Computed values

According to r2SCAN, hexagonal indium lead carbide (In<sub>2</sub>PbC) [No. 194] (cell parameters taken from In<sub>2</sub>SnC) has a density of states within about 0.2 eV of the Fermi energy of 0.228 states/eV per atom.
At the r2SCAN level, rhombohedral hafnium molybdenum carbide (Hf<sub>2</sub>Mo<sub>2</sub>C<sub>3</sub>) [No. 166] shows a volume per atom of 12.7 A^3/atom.
At the r2SCAN+rVV10 level, hexagonal iron lead telluride (Fe<sub>3</sub>PbTe<sub>2</sub>) [No. 194] (cell parameters taken from Fe<sub>3</sub>GeTe<sub>2</sub>) shows a maximum spin magnetic moment on a single atom of 2.733 μB and a ν<sub>H</sub> of 0.386.
At the vdW-DF-cx level, trigonal iron gallium oxide (Fe<sub>2</sub>Ga<sub>2</sub>O<sub>5</sub>) [No. 164] (spin polarization neglected) shows a density of states within about 0.4 eV of the Fermi energy of 1.059 states/eV per atom.
At the OFR2 level, tetragonal CaLiGa<sub>3</sub> intermetallic [No. 119] shows a volume per atom of 18.8 A^3/atom.
At the PBEsol level, tetragonal MnFeIr<sub>2</sub>Co<sub>2</sub>Pb<sub>2</sub> [No. 115] shows a magnetization M of 1.33 Bohr magnetons per atom.
As measured, CdP2 (Pna21) has a volume of 23.07 Å³/atom (diffraction). According to r2SCAN, CdP2 [Pna21] has a volume per atom of 23.3 A^3/atom.
At the BEEF-vdW level, triclinic Co<sub>2</sub>Ni<sub>3</sub>Pt<sub>5</sub>Cu<sub>6</sub> intermetallic [No. 1] (ordered, space group P1, 41% unlike pairs) (remark: doubtful: it includes the strain energy of another functional's geometry) shows a formation energy of 0.01 eV/atom.
According to BEEF-vdW, IrAg2CuAl4 [P3m1] has a formation energy of -0.23 eV/atom.
According to HSEsol, Cr3NbHf2N6 [P3m1] has a theoretical bandgap energy of 0.00 eV.
According to HSE06, Cd2InSbO6 [R3] (+2.25% uniaxial strain along [0001], other dimensions held) has a theoretical bandgap energy of 2.22 eV.
At the r2SCAN+D3(BJ) level, trigonal WMo<sub>3</sub>S<sub>7</sub>Te [No. 156] shows a volume per atom of 18.7 A^3/atom.
At the GW (G₀W₀@r2SCAN) level, orthorhombic In<sub>2</sub>W<sub>3</sub>O<sub>12</sub> shows a theoretical direct gap E<sub>g</sub>,dir of 7.166 eV.
At the PBEsol level, trigonal potassium silver ruthenium chloride (KAgRuCl<sub>6</sub>) [No. 149] shows a magnetization M of 0.22 Bohr magnetons per atom.
According to Stillinger-Weber (force field), trigonal Hg<sub>3</sub>Zn<sub>3</sub>S<sub>2</sub>Se<sub>4</sub> [No. 156] has a volume per atom of 24.4 A^3/atom.
At the PET-MAD-S 1.6 (machine-learned potential) level, rock-salt ZnO [No. 225] (uniaxially strained by -0.5% along [111]) shows a strain energy per atom of 0.182 meV per atom and a longitudinal stress in uniaxial tension (+) or compression (−) of -1.207 GPa.